We ran DFT (r2SCAN) on TaV3Au8 (Immm) and found that its volume is 17 Å3/atom. We ran DFT (PBEsol) on magnesium lanthanum iron antimonide (MgLaFe2Sb2) (P-3m1) (remark: doubtful) and found that its volume is 20 Å3/atom. When silver oxide (Ag2O3) (Fdd2) (+2% biaxial strain in the (100) plane) is calculated with DFT (r2SCAN), the volume is 13 Å3/atom. Measurements on unstrained Ag2O3 (Fdd2) find a volume of 12.36 Å³/atom (diffraction). We ran DFT (PBEsol) on Ti6MoSb2 (P-62m) and found that its volume is 18 Å3/atom. When molybdenum nitride (MoN) (Pnma) (-0.8% uniaxial strain along [001]) is calculated with PET-MAD-S 1.6 (machine-learned potential), the volume is 10 Å3/atom. Measurements on unstrained MoN (P63mc) find a volume of 10.01 Å³/atom (diffraction). We ran DFT (PBEsol) on cobalt iron gallium silicide (Co8Fe4GaSi3) (Pm-3m) and found that its volume is 11 Å3/atom. We ran rev-vdW-DF2 on LaFCl2 (P63/mmc) and found that its volume is 24 Å3/atom. We ran HSE03 on BaAg2 intermetallic (P6/mmm) and found that its volume is 31 Å3/atom. Experimentally, BaAg2 (Imma) has a volume of 28.16 Å³/atom (diffraction). We ran hybrid DFT (HSE06) on calcium zinc oxide (CaZn2O3) (Immm) (at 20 GPa) and found that its volume is 10 Å3/atom. We ran SCAN on B2 InTe and found that its volume is 28 Å3/atom. Experiment gives InTe (Fm-3m) a volume of 29.22 Å³/atom (diffraction). We ran DFT (r2SCAN) on weberite-type NbLa3O7 (Pnma) and found that its volume is 15 Å3/atom. In the lab, it shows a volume of 14.94 Å³/atom (diffraction). When Rh3IrAl4 intermetallic (P4/mmm) (+2% biaxial strain in the (110) plane) is calculated with DFT (PBEsol), the volume is 14 Å3/atom.